Calculated properties

hexagonal ordered MoS1.5Te0.5 [P-6m2] was studied in PBE+D3(BJ), where its lattice constant a equals 3.228 Å and its lattice constant c equals 24.98 Å.
Within PBE+D3(BJ), bismuth on the tin site (site 1 of 2) in trigonal ordered Sn0.75Ge0.25Se2 [P-3m1] (1 in 9) is found to have a lattice constant a of 3.813 Å, a lattice constant c of 23.34 Å, a mean distance from the doped site to its 6 nearest neighbours of 2.856 Å and a change in volume per atom of -0.257 %.
Within PBE+D3(BJ), rhombohedral lithium rhenium chloride (Li2ReCl6) [R-3] is found to have a lattice constant a of 6.168 Å, a lattice constant c of 17.15 Å, a density of 3.640 g/cm³, a mean distance to the nearest neighbour of 2.402 Å and a mean spacing of the layers of 5.717 Å.
Within PBE, Be3Zn3S4Se2 [Cm] is found to have a lattice constant a of 6.448 Å, a lattice constant b of 11.17 Å, a lattice constant c of 6.453 Å, a density of 3.860 g/cm³, a mean distance to the nearest neighbour of 2.190 Å and a β of the conventional cell of 109.4 °.
Fe3AlH [Pm-3m] was studied in PBEsol, where its lattice constant a equals 3.649 Å.
monoclinic Si7C [C2/m] was studied in PBEsol, where its lattice constant a equals 23.96 Å, its lattice constant b equals 3.629 Å and its lattice constant c equals 6.341 Å.
Within LDA, monoclinic ordered Ge0.5Si0.5O2 [Pc] is found to have a lattice constant a of 4.974 Å, a lattice constant b of 5.034 Å and a lattice constant c of 8.528 Å.
Chromium on the manganese site in monoclinic H4MnO2Cl2 [C2/m] (1 in 4) was studied in PBEsol (remark: not the ground state), where its lattice constant a equals 7.566 Å, its lattice constant b equals 8.429 Å, its lattice constant c equals 3.707 Å, its mean distance from the doped site to its 2 nearest neighbours equals 2.004 Å and its change in volume per atom equals -0.401 %.
tetragonal copper indium gallium selenide (Cu2InGaSe4) [I-4] was studied in PBEsol, where its lattice constant a equals 5.663 Å and its lattice constant c equals 11.33 Å.
Within r2SCAN+D3(BJ), niobium on the tungsten site in trigonal WMoSe3Te [P3m1] (1 in 4) is found to have a lattice constant a of 3.382 Å, a lattice constant c of 13.18 Å, a mean distance from the doped site to its 6 nearest neighbours of 2.652 Å and a change in volume per atom of 0.621 %.
Within PBE, germanium on the antimony site in ilmenite-type KSbO3 (1 in 8) is found to have a lattice constant a of 5.462 Å, a lattice constant c of 18.50 Å, a mean distance from the doped site to its 6 nearest neighbours of 1.945 Å and a change in volume per atom of -1.137 %.
Within PBE+D3(BJ), monoclinic WMoS2Se2 [Pm] is found to have a lattice constant a of 5.568 Å, a lattice constant b of 3.217 Å and a lattice constant c of 12.57 Å.
Within PBE, rhombohedral indium sulfide (In2S3) [R-3c] is found to have a lattice constant a of 6.652 Å, a lattice constant c of 17.85 Å, a density of 4.746 g/cm³, a mean distance to the nearest neighbour of 2.588 Å and a shortest distance between two atoms of 2.588 Å. Experimentally, In2S3 (R-3c) has a = 6.561, c = 17.57 Å (diffraction). Experimentally, In2S3 (β, I41/amd) has a density of 4.61 g/cm³.
Within PBEsol, rock-salt KCl is found to have a lattice constant a of 6.217 Å. Experiment gives KCl (Fm-3m) a = 6.278 Å (NaCl structure).
Within PBE, rhombohedral lead tin selenide (Pb4SnSe5) [R-3m] is found to have a lattice constant a of 4.375 Å, a lattice constant c of 53.60 Å, a density of 7.528 g/cm³, a mean distance to the nearest neighbour of 3.086 Å and a shortest distance between two atoms of 3.047 Å.
trigonal Al6As5Sb [P3m1] was studied in PBE, where its lattice constant a equals 4.111 Å and its lattice constant c equals 20.16 Å.
Within PBEsol, α-CsCl [Pm-3m] is found to have a lattice constant a of 4.071 Å, a density of 4.144 g/cm³, a mean distance to the nearest neighbour of 3.525 Å and a mean distance from Cs to its 8 nearest neighbours of 3.525 Å. Experiment gives CsCl (Pm-3m) a = 4.12 Å (CsCl structure, 293 K) and a density of 3.99 g/cm³ (cubic).
orthorhombic tungsten molybdenum silicide (W2MoSi6) [Fmmm] was studied in PBEsol, where its lattice constant a equals 4.527 Å, its lattice constant b equals 7.820 Å and its lattice constant c equals 13.58 Å.
tetragonal copper sulfide (Cu2S) [I41/amd] was studied in PBEsol, where its lattice constant a equals 6.809 Å and its lattice constant c equals 3.776 Å.
Within PBE, rhombohedral CuCrGe2O6 [R3] is found to have a lattice constant a of 5.026 Å and a lattice constant c of 13.94 Å.
tetragonal Bi2O2Se [I4/mmm] was studied in PBEsol, where its lattice constant a equals 3.874 Å, its lattice constant c equals 12.15 Å, its density equals 9.633 g/cm³, its mean distance to the nearest neighbour equals 2.504 Å and its shortest distance between two atoms equals 2.315 Å. Measurements on it find a = 3.891, c = 12.21 Å (quoted from Boller 1973).
rhombohedral ordered Mg0.75Zn0.25O [R-3m] was studied in LDA, where its lattice constant a equals 2.958 Å and its lattice constant c equals 28.88 Å.
Arsenic on the tellurium site (site 1 of 6) in triclinic cadmium mercury zinc telluride (CdHgZnTe3) [P1] (1 in 18) was studied in PBEsol, where its lattice constant a equals 7.710 Å, its lattice constant b equals 7.722 Å, its lattice constant c equals 7.755 Å, its mean distance from the doped site to its 4 nearest neighbours equals 2.487 Å and its change in volume per atom equals -1.513 %.
orthorhombic HfGeO4 [Cmmm] (under -0.8% of biaxial strain in the (010) plane (on the ordered crystal's own axes)) was studied in PBEsol, where its lattice constant a equals 6.447 Å, its lattice constant b equals 6.633 Å and its lattice constant c equals 3.019 Å.